Ir3Co3Al2 (space group #187) was studied in DFT-PBEsol, where its lattice constant a equals 5.339 Å and its lattice constant c equals 4.104 Å.

A Cl-for-O substitution (next to 2 P) in zirconium diphosphate (ZrP2O7) (space group #205) (substitution level 1/28) was studied in DFT-PBE, where its lattice constant a equals 8.547 Å, its mean distance from the doped site to its 2 nearest neighbours equals 2.214 Å and its change in volume per atom equals 0.786 %.

A Sr-for-Ba substitution in barium disilicide (BaSi2) (space group #191) (substitution level 1/12) was studied in DFT-PBEsol, where its lattice constant a equals 4.099 Å, its lattice constant c equals 4.983 Å, its mean distance from the doped site to its 12 nearest neighbours equals 3.404 Å and its change in volume per atom equals -0.713 %.

Within DFT-PBEsol, Cd substituting for Li in LiGaSe2 (space group P-4m2) (1 in 8) is found to have a lattice constant a of 3.966 Å, a lattice constant c of 6.003 Å, a mean distance from the doped site to its 4 nearest neighbours of 2.618 Å and a change in volume per atom of 2.429 %.

Within DFT-PBEsol, Fe3NiB4 (space group Pmn21) is found to have a lattice constant a of 2.945 Å, a lattice constant b of 10.61 Å, a lattice constant c of 3.949 Å, a density of 7.253 g/cm³, a mean distance to the nearest neighbour of 1.947 Å and a mean distance from Ni to its 7 nearest neighbours of 2.125 Å.

A Se-for-N substitution (next to 3 Hf and 3 Zr) in Hf2Zr2CN3 (space group #160) (substitution level 1/12) was studied in DFT-PBE, where its lattice constant a equals 3.293 Å, its lattice constant c equals 32.31 Å, its mean distance from the doped site to its 6 nearest neighbours equals 2.544 Å and its change in volume per atom equals 4.093 %.

Within PBE+D3(BJ), an As-for-Se substitution in HfSnS3Se (space group #156) (substitution level 1/4) is found to have a lattice constant a of 3.640 Å, a lattice constant c of 11.74 Å, a mean distance from the doped site to its 3 nearest neighbours of 2.728 Å and a change in volume per atom of -0.876 %.

tolbachite (cupric chloride) was studied in PBE+D3(BJ), where its lattice constant a equals 6.836 Å, its lattice constant b equals 3.316 Å, its lattice constant c equals 6.538 Å, its density equals 3.456 g/cm³, its mean distance to the nearest neighbour equals 2.284 Å and its β of the conventional cell equals 119.3 °. In the lab, CuCl2 (C2/m) shows a = 6.897, b = 3.296, c = 6.816 Å (monoclinic layered, 293 K, x-ray powder diffraction, on the paper's own axes) and a density of 3386 kg/m³ (298 K).

TiMnO3-II was studied in DFT-PBEsol, where its lattice constant a equals 5.103 Å and its lattice constant c equals 13.82 Å. In the lab, TiMnO3 (R3c) shows a = 5.205, c = 13.699 Å (II, 298 K).

Within PBE+D3(BJ), an I-for-Te substitution (site 2 of 3) in W4Se5Te3 (space group #156) (16.7% I doping) is found to have a lattice constant a of 3.350 Å, a lattice constant c of 26.41 Å, a mean distance from the doped site to its 3 nearest neighbours of 2.848 Å and a change in volume per atom of 0.298 %.

A Sb-for-Sn substitution (next to 4 Si) in SnGeSi (space group #156) (substitution level 1/8) was studied in DFT-r2SCAN, where its lattice constant a equals 4.180 Å, its lattice constant c equals 10.24 Å, its mean distance from the doped site to its 4 nearest neighbours equals 2.629 Å and its change in volume per atom equals 0.383 %.

niningerite (magnesium sulphide) was studied in DFT-PBE, where its lattice constant a equals 5.224 Å, its density equals 2.627 g/cm³, its mean distance to the nearest neighbour equals 2.612 Å and its mean distance from S to its 6 nearest neighbours equals 2.612 Å. Experimentally, MgS (Fm-3m) has a = 5.19 Å (cF8) and a density of 2.68 g/cm³ (cubic, theoretical density).

A Ge-for-Al substitution (site 2 of 3) in Ga4Al3As7 (space group #8) (substitution level 1/6) was studied in DFT-PBE, where its lattice constant a equals 17.77 Å, its lattice constant b equals 4.093 Å, its lattice constant c equals 10.00 Å, its mean distance from the doped site to its 4 nearest neighbours equals 2.551 Å and its change in volume per atom equals 1.210 %.

SiSn (space group Cm) was studied in DFT-PBEsol, where its lattice constant a equals 13.98 Å, its lattice constant b equals 4.195 Å, its lattice constant c equals 5.997 Å, its density equals 4.585 g/cm³, its mean distance to the nearest neighbour equals 2.484 Å and its β of the conventional cell equals 114.9 °.

Within DFT-PBE, a Sn-for-Sc substitution in ScBiO3 (space group #161) (substitution level 1/6) is found to have a lattice constant a of 5.828 Å, a lattice constant c of 14.68 Å, a mean distance from the doped site to its 6 nearest neighbours of 2.246 Å and a change in volume per atom of 1.906 %.

An Al-for-Cd substitution in CdHgSeTe (space group #160) (substitution level 1/7) was studied in DFT-PBEsol, where its lattice constant a equals 4.471 Å, its lattice constant c equals 21.74 Å, its mean distance from the doped site to its 4 nearest neighbours equals 2.520 Å and its change in volume per atom equals -0.242 %.

Within DFT-r2SCAN, a Pb-for-In substitution in wurtzite indium(III) phosphide (space group #186) (substitution level 1/18) is found to have a lattice constant a of 4.189 Å, a lattice constant c of 6.868 Å, a mean distance from the doped site to its 4 nearest neighbours of 2.708 Å and a change in volume per atom of 1.313 %.

titanium tribromide (TiBr3) (space group #148) was studied in rev-vdW-DF2, where its lattice constant a equals 6.324 Å and its lattice constant c equals 18.57 Å. Measurements on TiBr3 (R-3) find a = 6.47 Å (BiI3 type).

Within DFT (LDA), aluminum oxide (Al2O3) (space group #148) is found to have a lattice constant a of 4.783 Å and a lattice constant c of 13.31 Å.

Within DFT-r2SCAN, a Ge-for-Al substitution in C15 CaAl2 (substitution level 1/16) is found to have a lattice constant a of 7.971 Å, a mean distance from the doped site to its 6 nearest neighbours of 2.857 Å and a change in volume per atom of -0.563 %.

C substituting for N in HfZrN (space group Pmn21) (12.5% C) was studied in DFT-PBE, where its lattice constant a equals 3.296 Å, its lattice constant b equals 5.404 Å, its lattice constant c equals 5.389 Å, its mean distance from the doped site to its 6 nearest neighbours equals 2.281 Å and its change in volume per atom equals 0.687 %.

Within DFT-PBEsol, ScInGa2O6 (space group #164) is found to have a lattice constant a of 3.308 Å and a lattice constant c of 11.86 Å.

Within DFT-r2SCAN, InAlN2 (space group P3m1) is found to have a lattice constant a of 3.316 Å and a lattice constant c of 10.87 Å.

GaBNAs (space group #156) was studied in DFT-PBEsol, where its lattice constant a equals 3.274 Å, its lattice constant c equals 5.481 Å, its density equals 5.531 g/cm³, its mean distance to the nearest neighbour equals 1.800 Å and its mean distance from B to its nearest neighbour equals 1.569 Å.